* A15 V3Ga (Pm-3n), Hg substituting for Ga, 12.5% Hg: DFT (PBE) a 4.807 angstrom, average distance from the dopant site to its 12 nearest neighbors 2.773 angstrom, ΔV$_{atom}$/V$_{atom}$ 1.286 %
* shandite-type Ni$_3$S$_2$Sn$_2$ (R$\bar{3}$m), Pb incorporated on the Sn sublattice (PbSn) (8-fold site), 1 out of 8: DFT (PBEsol) a 5.458 angstrom, c-axis lattice parameter 13.04 angstrom, average distance from the dopant site to its 8 nearest neighbors 2.829 angstrom, ΔV$_{atom}$/V$_{atom}$ 1.370 %
* PtSiTi (Pnma): DFT (PBEsol) a 6.302 angstrom, b 3.779 angstrom, c-axis lattice parameter 7.326 angstrom; vs experiment: a = 6.336, b = 3.802, c = 7.337 Å (powder XRD, on the paper's own axes)
* Al$_2$Se$_4$Zn (Ama2), As incorporated on the Se sublattice (AsSe) (next to 3 Al), x_As = 12.5%: DFT (PBE) a 8.052 angstrom, b 7.856 angstrom, c-axis lattice parameter 11.16 angstrom, average distance from the dopant site to its 3 nearest neighbors 2.482 angstrom, ΔV$_{atom}$/V$_{atom}$ 1.242 %
* AlAsInP (Pmm2): DFT (PBEsol) a 4.064 angstrom, b 4.090 angstrom, c-axis lattice parameter 5.771 angstrom
* InGa2AlSb4 (Pm): DFT (PBE) a 7.751 angstrom, b 4.470 angstrom, c-axis lattice parameter 7.755 angstrom, ρ$_{calc}$ 5.037 g/cm3, average nearest-neighbor distance ⟨d$_{NN}$⟩ 2.715 angstrom, average bond length from Al to its 4 closest atoms 2.710 angstrom
* WMo3S8 (Cm), Nb substituting for Mo (site 2 of 2), 1 in 6: r²SCAN+D3(BJ) a 6.393 angstrom, b 24.38 angstrom, c-axis lattice parameter 3.196 angstrom, average distance from the dopant site to its 6 nearest neighbors 2.435 angstrom, ΔV$_{atom}$/V$_{atom}$ 0.492 %
* Mg$_3$O$_4$Zn (P4/mmm), N incorporated on the O sublattice (NO) (site 3 of 3), biaxial ε$_∥$ = +1.6% on (001), doping level 1/16: DFT (PBE) a 4.341 angstrom, c-axis lattice parameter 4.211 angstrom, average distance from the dopant site to its 6 nearest neighbors 2.124 angstrom, ΔV$_{atom}$/V$_{atom}$ -0.332 %
* Heusler TiFe2Sn (Fm-3m): DFT (PBEsol) a 5.968 angstrom, ρ$_{calc}$ 8.696 g/cm3, average nearest-neighbor distance ⟨d$_{NN}$⟩ 2.584 angstrom, smallest interatomic separation 2.584 angstrom; vs experiment: a = 6.063 Å (powder, 295 K)
* Cd$_3$Hg$_3$Se$_2$Te$_4$ (P1), Au incorporated on the Hg sublattice (AuHg) (site 1 of 3), 1 out of 6: DFT (r2SCAN) a 4.501 angstrom, b 7.825 angstrom, c-axis lattice parameter 12.03 angstrom, average distance from the dopant site to its 4 nearest neighbors 2.709 angstrom, ΔV$_{atom}$/V$_{atom}$ -1.472 %
* S$_4$SnZr (P$\bar{3}$m1): PBE+D3(BJ) a 3.650 angstrom, c-axis lattice parameter 23.02 angstrom
* Fe7Co (Im-3m), Cu substituting for Co, 1 in 4: DFT-LDA a 5.517 angstrom, average distance from the dopant site to its 8 nearest neighbors 2.415 angstrom, ΔV$_{atom}$/V$_{atom}$ 0.203 %